compound & symmetry & case & measured & method & remark & result \\
\hline
rokühnite (H₄FeO₂Cl₂) & - & - & volume 12.06 Å³/atom (diffraction) & SevenNet-l3i5 (machine-learned potential) & doubtful: it relaxed to a cell whose proportions differ from the given one's by over 8% & volume 13.3 Å³ per atom \\
cubic actinium dihydride & Fm-3m & N atom occupying a H lattice site, 1 in 32 & - & r2SCAN+D3(BJ)-ATM & - & substitution energy -1.11 eV \\
BiSbSTe2 & R3m & - & - & HSE06 hybrid DFT & - & theoretical smallest direct gap 0.691 eV \\
tetragonal Ba₂LaCu₃O₆ & P4/mmm & Rb atom occupying a Ba lattice site, 1 in 4 & - & DFT (PBEsol) & - & substitution energy 3.47 eV \\
2H-tungsten(IV) sulfide & P6₃/mmc & sheet, 1 layer & WS2 (P63/mmc): smallest direct gap 1.97 eV (roughly, as the A exciton's energy, at an unstated temperature, by spectroscopic ellipsometry, on exfoliated multilayer flakes) & HSE06@PBE & - & theoretical smallest direct gap 2.425 eV \\
monoclinic ordered GaTe₀.₅Se₀.₅ & Cm & - & - & MACE-MPA-0+D3(BJ) (machine-learned potential) & without LO-TO splitting & highest zone-center phonon frequency 268 cm⁻¹ \\
rhombohedral LaYGeI₂ & R3m & - & - & MACE-MPA-0+D3(BJ) (machine-learned potential) & - & lowest optical phonon at the zone centre (negative if imaginary) 52.96 cm⁻¹ \\
tetragonal ordered Ge₀.₅Si₂.₅N₄ & I-4 & neutral Si monovacancy (site 2 of 2), 28-atom cell, from the pure elements & - & DFT-LDA & doubtful: it includes the strain energy of another functional's geometry & formation energy 10.92 eV \\
rhombohedral ordered In₀.₅Ga₀.₅Se & R3m & sheet, 4 layers & - & r2SCAN+SOC & doubtful: it includes the strain energy of another functional's geometry & cleavage energy 0.04 J/m² \\
monoclinic CaMgH₄ & P2₁/m & - & - & MACE-MPA-0 (machine-learned potential) & - & bulk modulus 42 GPa \\
In2Al8P5Sb4As & Cm & - & - & DFT (PBEsol) & - & mean electron effective mass 0.36 electron masses \\
tetragonal ordered In₀.₈Al₀.₂P₀.₄As₀.₆ & I-4m2 & (100) face, 8.4 Å film & - & PBEsol0 & - & ionization potential 5.88 eV \\
face-centered cubic palladium & - & (111) face, 13.7 Å film & Pd (fcc, Fm-3m): mean surface energy 2.1 J/m² & DFT (PBE) & - & surface energy 1.30 J/m² \\
monoclinic Na₂CoSnO₄ & C2/m & - & - & DFT (PBE) & - & shortest distance between two atoms 2.092 Å \\
Ag2S & Cmcm & (100) surface, 9.2 Å film & - & DFT (PBE) & - & mean distance to the nearest neighbour 2.422 Å; distance between the film's outermost nuclei 7.863 Å; shortest distance between two atoms 2.376 Å \\
orthorhombic PtSn₄ & Ccce & (001) face, 9.6 Å film & PtSn4 (orthorhombic PtSn4, Ccce): work function 4.7 eV (film, (010) face, photoemission secondary electron cut-off) & DFT-LDA & - & work function 4.60 eV \\
trigonal Ag₉Au₅ & P3m1 & - & - & DFT (PBEsol) & - & lattice constant a 2.878 Å; lattice constant c 32.80 Å \\
cubic Cs₂PbSnBr₆ & Fm-3m & - & - & r2SCAN meta-GGA & - & volume 40.7 Å³ per atom \\
cubic ThPdSn & F-43m & Zr atom occupying a Th lattice site, 1 in 8 & - & PBE0 & - & theoretical widest gap near the Fermi level 1.208 eV; theoretical gap between filled and empty levels 1.208 eV \\
monoclinic ordered Mg₀.₅Cd₀.₂₅Zn₀.₂₅O & Cm & In atom occupying a Mg lattice site (site 2 of 2), 1 in 8 & - & DFT (PBE) & - & substitution energy 2.92 eV \\
ScAlN2 & P3m1 & C substituting for N (site 2 of 6), 1 in 18 & - & r2SCAN meta-GGA & - & substitution energy 5.09 eV \\
W₂MoS₆ & - & Bi atom occupying a W lattice site (site 1 of 2) in a sheet, 16.7% Bi & - & DFT (PBEsol) & - & work function 5.50 eV \\
trigonal AlBN₂ & P3m1 & (11-20) face, 10.0 Å film & - & PBEsol+D3(BJ) & - & theoretical smallest direct gap 2.680 eV \\
ZnSiN2 & R3m & (11-20) surface, 7.6 Å film & - & HSE06@PBE & - & theoretical band gap 2.58 eV \\
tetragonal Y₃Si₂F & P-4m2 & neutral Y monovacancy (16-fold site), 24-atom cell, from the pure elements & - & DFT (PBE) & doubtful: it includes the strain energy of another functional's geometry & formation energy 2.29 eV \\
corundum-type In2O3 & R-3c & (0001) surface, 7.3 Å film & - & MACE-MPA-0 (machine-learned potential) & - & surface energy 1.07 J/m² \\
cubic ordered Mg₀.₇₅Zn₀.₂₅O & Pm-3m & neutral O monovacancy (next to 6 Mg), 32-atom cell & - & DFT (PBE) & - & mean outward shift of the defect site's first shell of neighbours 0.019 Å; largest shift of a host atom 0.019 Å \\
Al2Ga3As3Sb2 & R3m & - & - & MACE-MPA-0 (machine-learned potential) & - & formation energy -0.28 eV per atom \\
hexagonal TiMoN₂ & P-6m2 & neutral Mo on the Ti site, 36-atom cell, from the pure elements & - & PET-OMat-S (machine-learned potential) & - & formation energy 2.08 eV \\
tetragonal ordered Hf₀.₅Ti₀.₅O₂ & I-4m2 & (100) face, 9.7 Å film & - & DFT-LDA & - & electron affinity 4.27 eV \\
monoclinic ordered Bi₂Se₀.₅S₂.₅ & Pm & sheet, 1 layer & - & r2SCAN+D4 & - & formation energy -0.44 eV per atom \\
trigonal lithium hexafluorohafnate & P-31m & (11-20) face, 5.0 Å film & - & DFT (PBE) & - & mean distance to the nearest neighbour 1.939 Å; distance between the film's outermost nuclei 3.560 Å; shortest distance between two atoms 1.883 Å \\